formula, space group, case, functional, result, expt.
K2NiF4-type Ba2O4Zr, -, +1% uniaxial strain along [001], WC, computed lowest direct band-gap energy E_dir 3.250 eV, -
hexagonal molybdenum(IV) selenide, P-6m2, at 1.5 GPa, rev-vdW-DF2, computed lowest direct band-gap energy E_dir 1.532 eV, MoSe2 (P63/mmc) at ambient pressure: smallest direct gap 1.54 eV (spectroscopic ellipsometry)
monoclinic C4H3OsO4P, Cc, -, M06-2X, computed lowest direct band-gap energy E_dir 6.966 eV, -
W3MoSe6Te2, Pmm2, -, GW (G₀W₀@PBE), computed lowest direct band-gap energy E_dir 1.288 eV, -
trigonal CdCl6RbSb, P312, -1.2% biaxial strain in the (0001) plane, hybrid DFT (HSE06), computed lowest direct band-gap energy E_dir 4.409 eV; strain energy per atom 1.037 meV/atom; mean in-plane stress (negative in compression) -0.369 GPa, -
monoclinic K3MgO12Sb3Zn2, C2, -, PBEsol0, computed lowest direct band-gap energy E_dir 4.626 eV, -
rhombohedral Al6MoO12, R-3, -, MS-B86bl, computed lowest direct band-gap energy E_dir 2.860 eV, -
tetragonal Cs2MgSe4Sn, I-42m, on the lattice of Cs2MgSnTe4, DFT (PBEsol), computed lowest direct band-gap energy E_dir 1.636 eV, -
rhombohedral AlAs2B5N4, R3, on the lattice of B5AlN4P2, hybrid DFT (HSE06), computed lowest direct band-gap energy E_dir 3.003 eV; median photon energy of the optical transitions 8.155 eV, -
SnPtSSe3, Cm, -, DFT (PBEsol), computed lowest direct band-gap energy E_dir 1.158 eV, -
monoclinic C2H4O2SSe, Pc, at 1.5 GPa, HSE06+D3(BJ), computed lowest direct band-gap energy E_dir 4.435 eV; mh* (harmonic average over directions) 1.345 mₑ, -
orthorhombic copper silver sulfide, Cmcm, -, hybrid DFT (HSE06), computed lowest direct band-gap energy E_dir 0.837 eV, "AgCuS (room-temperature orthorhombic (beta), Cmc21): band gap 0.9 eV (optical diffuse reflectance)"
triclinic C5H8BrIN2OS, P-1, -, PBEsol+D3(BJ), computed lowest direct band-gap energy E_dir 2.375 eV, -
trigonal ordered BaAl1.5Ga0.5O4, P3, -, SG4, computed lowest direct band-gap energy E_dir 4.020 eV, -
trigonal ordered Ga0.625Al0.375Se0.875S0.125, P3m1, -, HSE06+D3(BJ), computed lowest direct band-gap energy E_dir 1.788 eV, -
monoclinic Bi4S7Sn, Cm, -, hybrid DFT (HSE06), computed lowest direct band-gap energy E_dir 0.867 eV, -
rhombohedral ordered MgGa0.5Al1.5O4, R3m, +1.2% biaxial strain in the (10-10) plane, mBJ, computed lowest direct band-gap energy E_dir 5.555 eV, -
C6H14N4O4S2, P-1, at 1 GPa, PBE0-1/3, computed lowest direct band-gap energy E_dir 5.163 eV, -
orthorhombic O8PSbSc2, Cmmm, -, DD-r²SCANH, computed lowest direct band-gap energy E_dir 3.712 eV, -
Pb3GeSe4, I4/mmm, on the lattice of Pb3SnSe4, hybrid DFT (HSE06), computed lowest direct band-gap energy E_dir 0.663 eV; median photon energy of the optical transitions 2.765 eV, -
monoclinic ordered Cu2Hf0.5Zr0.5Se3, Pm, -1.6% uniaxial strain along [010], HSE06+D3(BJ), computed lowest direct band-gap energy E_dir 1.000 eV, -
Ba2Bi2O5, Ima2, "-4.5% biaxial strain in the (001) plane, other dimensions held", TASK, computed lowest direct band-gap energy E_dir 2.254 eV, -
monoclinic ordered PbSr0.5Ca0.5Te2, P2/m, -, HSE12, computed lowest direct band-gap energy E_dir 2.268 eV, -
rhombohedral As2Ga4In3P5, R3m, "+3% biaxial strain in the (0001) plane, other dimensions held", hybrid DFT (HSE06), computed lowest direct band-gap energy E_dir 0.758 eV, -
monoclinic CH8AsN3O4, P21/c, -, DSH, computed lowest direct band-gap energy E_dir 8.277 eV, -
In3GaTe2Se2, R3m, "+2.4% biaxial strain in the (0001) plane, other dimensions held", HLE17, computed lowest direct band-gap energy E_dir 0.268 eV, -
rhombohedral ordered Hg0.4Mg0.6S0.2Se0.8, R3m, -, hybrid DFT (HSE06), computed lowest direct band-gap energy E_dir 1.063 eV, -
trigonal Cd3Pb3S2Se4, P-3m1, -, hybrid DFT (HSE06), computed lowest direct band-gap energy E_dir 1.113 eV; mh* (harmonic average over directions) 0.316 mₑ, -
trigonal ordered Ga0.875Al0.125S, P3m1, -1% biaxial strain in the (0001) plane, HSE06+D3, computed lowest direct band-gap energy E_dir 3.148 eV; mh* (harmonic average over directions) 0.695 mₑ; strain energy per atom 2.233 meV/atom; mean in-plane stress (negative in compression) -1.504 GPa, -
orthorhombic AlNSe2Zn2, Cmc21, -, hybrid DFT (HSE06), computed lowest direct band-gap energy E_dir 2.836 eV; mh* (harmonic average over directions) 0.475 mₑ, -
stannite-type CuInMn2Se4, -, -, DFT (r2SCAN), computed lowest direct band-gap energy E_dir 1.192 eV, -
ordered HfS1.5Se0.5, -, two-dimensional structure, HSEsol, computed lowest direct band-gap energy E_dir 1.714 eV, -